compound  symmetry  system  experiment  functional  remark  result
monoclinic MoReO6  P21/m  -  -  DFT-r2SCAN  -  DOS within ~0.4 eV of EF 0.175 states/eV per atom
hexagonal Cd2Ti  P63/mmc  -  -  DFT-PBE  doubtful  DOS within ~0.4 eV of EF 0.735 states/eV per atom; maximum spin magnetic moment on a single atom 1.076 Bohr magnetons
trigonal Sc2Ge2Te5  P3m1  P3m1 order with 36% unlike pairs  -  DFT-r2SCAN  -  DOS within ~0.4 eV of EF 0.203 states/eV per atom
cubic CuO  Fm-3m  -  -  DFT-PBE  -  DOS within ~0.4 eV of EF 0.766 states/eV per atom; maximum zone-centre vibrational frequency of the computational cell 365.9 cm-1
VSi5C6  P-4m2  at 10 GPa  -  DFT-PBEsol  -  DOS within ~0.4 eV of EF 0.182 states/eV per atom
HfCoPt6  P4/mmm  -  -  DFT-r2SCAN  -  DOS within ~0.4 eV of EF 0.637 states/eV per atom; maximum spin magnetic moment on a single atom 2.447 Bohr magnetons
tetragonal AgH2N  I-4  at 2 GPa  -  r2SCAN+rVV10  -  DOS within ~0.4 eV of EF 0.152 states/eV per atom
tetragonal NbHf3O8  I-42m  -  -  RPBE  doubtful  DOS within ~0.4 eV of EF 0.339 states/eV per atom
NbMo3S8  Imm2  -2.4% uniaxial strain along [100]  -  r2SCAN+rVV10  doubtful  DOS within ~0.4 eV of EF 0.231 states/eV per atom
cubic Ag6AsPO8  P23  at 16 GPa  -  PBE+D3  doubtful  DOS within ~0.4 eV of EF 0.068 states/eV per atom
monoclinic V2FeCuO7  C2  +2.4% biaxial strain in the (010) plane  -  DFT-PBEsol  -  DOS within ~0.4 eV of EF 0.453 states/eV per atom; electron spin polarization in an energy window around EF -58.44 %; maximum spin magnetic moment on a single atom 3.795 Bohr magnetons; total energy per atom referenced to zero strain 5.023 meV atom⁻¹; mean biaxial stress (tension positive) 3.132 GPa
rhombohedral Cu7Mo6  R-3m  +2% biaxial strain in the (0001) plane  -  DFT (LDA)  -  DOS within ~0.4 eV of EF 0.802 states/eV per atom; total energy per atom referenced to zero strain 13.54 meV atom⁻¹; mean biaxial stress (tension positive) 8.277 GPa
orthorhombic NbV2TiO8  Cmm2  -3% uniaxial strain along [001]  -  AM05  -  DOS within ~0.4 eV of EF 0.413 states/eV per atom; electron spin polarization in an energy window around EF 68.64 %; maximum spin magnetic moment on a single atom 1.278 Bohr magnetons
tetragonal Al5V2  P4/mbm  -  -  DFT-PBEsol  -  DOS within ~0.4 eV of EF 0.593 states/eV per atom
L10 CoNi  P4/mmm  -  CoNi (alloy, Fm-3m): ordered moment = 1.8 μB (for Co, neutron diffuse scattering)  DFT-PBEsol  -  DOS within ~0.4 eV of EF 1.175 states/eV per atom; electron spin polarization in an energy window around EF -69.97 %; maximum spin magnetic moment on a single atom 1.641 Bohr magnetons; ΔE vs. R-3m order -1.584 meV atom⁻¹
HfVN2  Pmma  Pmm2 order with 67% unlike pairs  -  DFT-PBE  -  DOS within ~0.4 eV of EF 0.526 states/eV per atom; electron spin polarization in an energy window around EF 4.58 %; maximum spin magnetic moment on a single atom 0.522 Bohr magnetons; ΔE vs. P-6m2 order -35.73 meV atom⁻¹
orthorhombic CdNiO4  Imma  -  -  DFT (LDA)  -  DOS within ~0.4 eV of EF 0.263 states/eV per atom
Ti3C2Ge  P63/mmc  at 1.5 GPa  -  DFT-PBE  -  DOS within ~0.4 eV of EF 0.310 states/eV per atom
monoclinic VMo2TiTe8  Pm  -  -  vdW-DF-cx  -  DOS within ~0.4 eV of EF 0.515 states/eV per atom
triclinic Ni3LiNa2O6  P-1  -  -  DFT-PBE  -  DOS within ~0.4 eV of EF 0.279 states/eV per atom; electron spin polarization in an energy window around EF 89.46 %; maximum spin magnetic moment on a single atom 0.814 Bohr magnetons
orthorhombic Al8Cu2PtRu  C222  -2.25% biaxial strain in the (001) plane  -  TPSS  -  DOS within ~0.4 eV of EF 0.404 states/eV per atom
trigonal Ti3TaS8  P-3m1  on the lattice of TaTi3Se8  -  r2SCAN+rVV10  -  DOS within ~0.4 eV of EF 0.251 states/eV per atom
trigonal Hf3WSe5Te3  P3m1  on the lattice of WMo3Se5Te3  -  rVV10  -  DOS within ~0.4 eV of EF 0.455 states/eV per atom
trigonal SnCSi2Te8  P3m1  -  -  PBE+D3(BJ)  -  DOS within ~0.4 eV of EF 0.743 states/eV per atom